* orthorhombic chromium tantalate in Cmmm: PET-OMat-S (machine-learned potential) bulk modulus 205 GPa; vs expt.: CrTaO4 (alloy, P42/mnm): bulk modulus 181 GPa
* monoclinic niobium chromium carbide NbCr3C4 in C2/m: PET-OMat-S (machine-learned potential) bulk modulus 208 GPa
* trigonal hafnium titanium vanadium nitride HfTi4VN6 in P3m1: GFN1-xTB (tight binding) bulk modulus 224 GPa
* cubic ordered Hf0.75Zr0.25N in Pm-3m: PBE bulk modulus 266 GPa
* hexagonal Co-Cu compound Co3Cu in P-6m2: PET-OMat-S (machine-learned potential) bulk modulus 172 GPa
* monoclinic magnesium cadmium zinc oxide MgCdZn2O4 in Pm: SevenNet-l3i5 (machine-learned potential) bulk modulus 114 GPa
* cuprite (copper(I) oxide): MACE-MPA-0 (machine-learned potential) bulk modulus 115 GPa; vs expt.: bulk modulus 111.96 GPa (298 K, adiabatic)
* tetragonal Ti-Ru compound TiRu2 in I4_1/amd: PET-MAD-S 1.6 (machine-learned potential) bulk modulus 208 GPa
* monoclinic HfZr4TaNbN7 in Cm: PET-MAD-S 1.6 (machine-learned potential) bulk modulus 224 GPa
* Mn in Fm-3m: PET-OMat-S (machine-learned potential) bulk modulus 75 GPa; vs expt.: Mn (cubic, I-43m): bulk modulus 125 GPa (293 K, adiabatic)
* cubic W-Co-Ir compound W6CoIr in Pm-3: PET-OMat-S (machine-learned potential) bulk modulus 280 GPa
* orthorhombic tantalum vanadium carbide Ta2VC3 in Immm: MACE-MPA-0 (machine-learned potential) bulk modulus 330 GPa